PbSe, freestanding sheet, in-plane ε<sub>xx</sub> = ε<sub>yy</sub> = +1.2% by PET-OMAD-S (machine-learned potential) -> lowest ω<sub>opt</sub>(Γ) (< 0 if imaginary) 31.27 cm-1
ilmenite CoSnO3 (R-3) by r²SCAN -> largest single-site spin moment (m<sub>max</sub>) 2.700 μ_B
Al<sub>3</sub>P<sub>2</sub>As (P3m1), +0.5% [0001] uniaxial strain by HSE06@PBE -> calculated lowest direct band-gap energy E<sub>dir</sub> 2.575 eV
InAlO<sub>3</sub> (R3c), (0001) plane strained biaxially by -2% by DFT-LDA -> V/N 9.7 Å3/atom
zinc-blende GaAs (F-43m), +2.4% biaxial strain in the (110) plane by bond-order (force field) -> V/N 23.4 Å3/atom [experiment: unstrained GaAs (F-43m): volume = 22.59 Å³/atom (diffraction)]
WRuIr<sub>2</sub>O<sub>8</sub> (Cmmm), (010) plane strained biaxially by +1%, remaining dimensions unchanged by PET-OMat-S (machine-learned potential) -> elastic strain energy 4.473 meV per atom, half-trace of the in-plane stress tensor (compression negative) 6.315 GPa
BaSrHfSnO<sub>6</sub> (P4<sub>2</sub>/m) by SevenNet-l3i5 (machine-learned potential) -> formation energy per atom -2.80 eV atom⁻¹
O3-type NaCrS<sub>2</sub>, (0001) plane strained biaxially by -1% by GGA-PBEsol -> a-axis length 3.501 angstrom, lattice parameter c 19.39 angstrom, ρ<sub>calc</sub> 3.366 g/cm³, mean nearest-neighbor separation 2.496 angstrom, minimum first-shell distance around Cr 2.391 angstrom, longest Cr–X distance (X = first-shell neighbor) 2.391 angstrom [experiment: unstrained NaCrS2 (caswellsilverite, R-3m): a = 3.55, c = 19.5 Å, density = 3.3 g/cm³ (calculated from cell, X-ray)]